{"formula": "SnScSbTe₄", "case": "isolated sheet", "xc": "SevenNet-0 (machine-learned potential)", "formation energy [eV/atom]": -0.59}
{"formula": "rhombohedral LaFeO₃", "case": "AFM, alternating (0001) planes", "experimental value": "LaFeO3 (Pnma): volume = 12.14 Å³/atom (275 K, diffraction)", "xc": "optB86b-vdW", "volume [Å³/atom]": 12.0}
{"formula": "trigonal TiMoCN", "sg": "P3m1", "xc": "PET-OMAD-S (machine-learned potential)", "lowest optical phonon at the zone centre (negative if imaginary) [cm⁻¹]": 115.9}
{"formula": "cubic NbMnCoGa", "sg": "F4̄3m", "xc": "SevenNet-l3i5 (machine-learned potential)", "formation energy [eV/atom]": -0.27}
{"formula": "ZnO", "case": "isolated sheet", "xc": "HSE06 hybrid DFT", "ionization energy [eV]": 5.73}
{"formula": "orthorhombic CdMnGeO₄", "sg": "Imma", "xc": "DFT (PBEsol)", "largest spin moment on one atom [μB]": 3.848}
{"formula": "cubic CsAu", "sg": "Pm3̄m", "case": "-2.25% [111] uniaxial strain, lateral dimensions fixed", "xc": "DFT-LDA", "remark": "doubtful", "static dielectric constant": 10.1}
{"formula": "orthorhombic Ge₅Si", "sg": "Imm2", "case": "+1% (001) biaxial strain", "xc": "optB88-vdW", "energy relative to the unstrained cell [meV/atom]": 1.568, "mean in-plane stress, positive in tension [GPa]": 1.104}
{"formula": "Ga6P4AsSb", "sg": "Cm", "xc": "r2SCAN meta-GGA", "mean electron effective mass [m_e]": 0.09}
{"formula": "monoclinic IrPt₂PdSi₄", "sg": "Pm", "case": "+2% (001) biaxial strain", "xc": "r2SCAN meta-GGA", "lattice constant a [Å]": 5.634, "lattice constant b [Å]": 3.633, "lattice constant c [Å]": 5.910, "density [g/cm³]": 11.00, "mean distance to the nearest neighbour [Å]": 2.417, "shortest distance from Pd to its first shell of neighbours [Å]": 2.422}
{"formula": "rhombohedral SrAl₂HfO₆", "sg": "R32", "xc": "MACE-MPA-0+D3(BJ) (machine-learned potential)", "formation energy [eV/atom]": -3.26}
{"formula": "hexagonal NaCdP", "sg": "P6₃mc", "xc": "DFT-LDA", "remark": "without LO-TO splitting", "highest zone-center phonon frequency [cm-1]": 292}